When unstrained WS2 (3R, R3m) is measured, the smallest direct gap is 2.06 eV (77 K, A exciton transition energy, exciton binding not added). Calculations on 3R-tungsten disulphide (-4.5% (0001) biaxial strain) with GW (G₀W₀@PBEsol) yield a computed lowest direct bandgap of 2.526 eV. With HSE06, we obtain for ordered Rb0.6Na0.4Br [#139] a computed lowest direct bandgap of 4.958 eV. With PBE0, we obtain for ScZnAlC2 [#115] (at 3 GPa) a computed lowest direct bandgap of 2.151 eV. With RPBE, we obtain for GeSi5C5Sn [#146] (-1% (0001) biaxial strain) a computed lowest direct bandgap of 2.156 eV. Calculations on tetragonal lead titanium oxide [#99] (-1.5% strain applied along the [110] axis) with PBE yield a computed lowest direct bandgap of 2.824 eV. With PBE, we obtain for ordered CdSe0.5Te0.5 [#156] a computed lowest direct bandgap of 0.174 eV. With PBE+D3(BJ), we obtain for ordered Hf0.5Zr0.5SiO4 [#25] (same cell size and shape as HfZrTi2O8) a computed lowest direct bandgap of 1.272 eV. With rSCAN, we obtain for a sheet of Al2PBr a computed lowest direct bandgap of 1.940 eV. Calculations on CDA (CsH2AsO4) [#4] with PBE+D3(BJ) yield a computed lowest direct bandgap of 3.890 eV. Calculations on Li2ScYS4 [#12] (same cell size and shape as Li2ScBiS4) with HSE06 yield a computed lowest direct bandgap of 2.963 eV. Measurements on GeO2 (P3221) find a band gap of 6.6 eV (hexagonal, quartz type). With WC, we obtain for α-quartz germanium oxide a computed lowest direct bandgap of 3.269 eV. Experimentally, Mg0.25Zn0.75O (alloy, wurtzite, P63mc) has a band gap of 3.8 eV (film, 300 K, optical absorption). Calculations on ordered Mg0.25Zn0.75O [#6] (under +4.5% shear between [100] and [001]) with SCAN yield a computed lowest direct bandgap of 1.647 eV. With HSE06@PBE, we obtain for inverse spinel magnesium orthostannate [#74] (under +3% shear between [010] and [001]) a computed lowest direct bandgap of 4.146 eV. Calculations on ordered Si0.5Ge0.5 [#164] with GW (G₀W₀@PBE) (remark: doubtful: the step to a band edge, which was taken from another method's bands, may not hold here) yield a computed lowest direct bandgap of 0.920 eV. With r²SCAN, we obtain for ScPb2TaO6 [Amm2] (+4.5% biaxial strain in the (100) plane) a computed lowest direct bandgap of 3.194 eV. With PBEsol, we obtain for zinc metasilicate (ZnSiO3) [#44] (+2% (010) biaxial strain) a computed lowest direct bandgap of 2.369 eV.